DFT results

Q: What does SevenNet-0 (machine-learned potential) give for Ca2Cu3PdGe2P2 in C2?
A: The average volume per atom is 17.1 Å^3/atom.

Task: estimate the r2SCAN result for trigonal In<sub>2</sub>B<sub>4</sub>P<sub>3</sub>Sb<sub>3</sub> in P3m1, no. 156.
Answer: volumetric mass density 5.265 g/cc, average nearest-neighbour interatomic distance 2.199 Å, unit-cell parameter a 3.491 Å, c 21.85 Å and average distance from the B site to its 4 nearest neighbors 2.127 Å

Q: What does mBEEF give for tetragonal La<sub>5</sub>CSe<sub>4</sub> in I4, no. 79?
A: The theoretical energy gap is 0.00 eV.

Q: What does PBEsol give for orthorhombic TaB in Cmcm, no. 63?
A: The average volume per atom is 11.1 Å^3/atom.
When TaB (Cmcm) is measured, the volume is 11.21 Å³/atom (diffraction).

Q: What does MACE-MPA-0 (machine-learned potential) give for rhombohedral ordered Ba<sub>0.5</sub>Sr<sub>0.5</sub>In in R3m, no. 160?
A: The average volume per atom is 40.6 Å^3/atom.

Q: What does PET-OMat-S (machine-learned potential) give for La4Y2Ge3Se3 in C2/m (remark: without LO-TO splitting)?
A: The maximum zone-center phonon frequency (no LO-TO splitting) is 176 1/cm.

Task: estimate the MACE-MPA-0 (machine-learned potential) result for orthorhombic In<sub>3</sub>BP<sub>4</sub> in Amm2, no. 38.
Answer: lowest optical phonon frequency at Γ (imaginary shown as negative) 55.22 1/cm

Q: What does r2SCAN give for 1T-PtS<sub>2</sub> (remark: doubtful: it includes the strain energy of another functional's geometry)?
A: The E<sub>f</sub> is -0.45 eV atom⁻¹.
In the lab, it shows a formation enthalpy of -108.8 kJ/mol, or -0.3759 eV/atom.

Q: What does r2SCAN give for hexagonal ScPdSn in P-62m, no. 189 (uniaxially strained by +2% along [0001], zero transverse strain)?
A: The theoretical energy gap is 0.00 eV.

Q: What does PBEsol give for LiCu3ZrTe4 in P-43m (+2.4% shear strain between [001] and [110])?
A: The strong-absorption onset (α = 10 μm⁻¹) is 1.976 eV, the R(589 nm) is 40.12 %, the refractive index at 589 nm is 4.290, the imaginary part of the refractive index at 589 nm is 0.823, the refractive index at 193 nm is 2.068 and the imaginary part of the refractive index at 193 nm is 2.034.

Task: estimate the r2SCAN-L result for rhombohedral Y<sub>2</sub>CoTiO<sub>6</sub> in R-3, no. 148.
Answer: theoretical energy gap 0.00 eV

Task: estimate the GFN1-xTB (tight binding) result for orthorhombic Ga<sub>2</sub>AlPAs<sub>2</sub> in Imm2, no. 44.
Answer: average volume per atom 22.7 Å^3/atom

Task: estimate the vdW-DF3-opt1 result for monoclinic HfZrB in P2/m, no. 10.
Answer: electronic density of states near the Fermi level (within about 0.4 eV) 0.641 states/eV per atom

Q: What does HSE06 give for monoclinic InAl<sub>2</sub>Ga<sub>2</sub>Sb<sub>5</sub> in Cc, no. 9?
A: The ΔE relative to the Imm2 configuration is -0.901 meV per atom.

Q: What does r2SCAN+rVV10 give for orthorhombic ordered Ge<sub>0.5</sub>Sn<sub>0.5</sub>Te<sub>2</sub> in Cmc2<sub>1</sub>, no. 36?
A: The volumetric mass density is 6.152 g/cc, the average nearest-neighbour interatomic distance is 2.773 Å, the unit-cell parameter a is 4.169 Å, the cell length b is 15.35 Å, the c is 11.84 Å and the average distance from the Ge site to its 8 nearest neighbors is 3.167 Å.

Q: What does PET-OMat-S (machine-learned potential) give for La8P3NS3 in R-3m?
A: The E<sub>f</sub> is -1.69 eV atom⁻¹.

Q: What does r2SCAN give for monoclinic Pb<sub>6</sub>S<sub>5</sub>Se in C2/m, no. 12 (uniaxially strained by +1.6% along [100], zero transverse strain)?
A: The theoretical energy gap is 0.65 eV.

Q: What does PET-OMAD-S (machine-learned potential) give for monoclinic Ir<sub>3</sub>Sn<sub>4</sub> in C2/m, no. 12 (uniaxially strained by -3.6% along [100], zero transverse strain)?
A: The E<sub>strain</sub> is 18.08 meV per atom and the uniaxial stress σ (positive in tension) is -8.414 GPa.

Q: What does rev-vdW-DF2 give for trigonal InSbSSe<sub>2</sub> in P3m1, no. 156?
A: The elastic modulus C<sub>13</sub> is 17.85 GPa, the elastic modulus C<sub>33</sub> is 42.66 GPa, the elastic modulus C<sub>44</sub> is 9.92 GPa, the median optical transition energy is 2.857 eV and the ν (Hill average) is 0.312.

Q: What does r2SCAN give for tetragonal Sr<sub>2</sub>Co<sub>4</sub>CuSb<sub>3</sub> in P-4m2, no. 115?
A: The average volume per atom is 19.9 Å^3/atom.

Q: What does TASK give for monoclinic Na<sub>2</sub>ScTiO<sub>4</sub> in P2/m, no. 10 (+2.4% equibiaxial strain in (001))?
A: The maximum site-projected spin moment is 0.914 μ_B.

Q: What does r2SCAN give for CrB-type ScSi (external pressure of 4 GPa)?
A: The unit-cell parameter a is 3.950 Å, the cell length b is 9.792 Å, the c is 3.621 Å, the volumetric mass density is 3.464 g/cc, the average nearest-neighbour interatomic distance is 2.572 Å and the shortest Sc nearest-neighbour distance is 2.740 Å.
Experiment gives ScSi (Cmcm) a = 3.988, b = 9.882, c = 3.659 Å (powder, experimental cell quoted from ICSD 42946, on the paper's own axes). Experiment gives ScSi (CrB type, Cmcm) at ambient pressure a density of 3.36 g/cm³.

Task: estimate the PBEsol result for trigonal YTaN<sub>2</sub>O in P3<sub>2</sub>21, no. 154 (remark: doubtful).
Answer: effective mass of electrons 0.50 mₑ

Q: What does HSE06 give for SnGe3Si6 in Imm2?
A: The theoretical min. direct gap is 0.648 eV.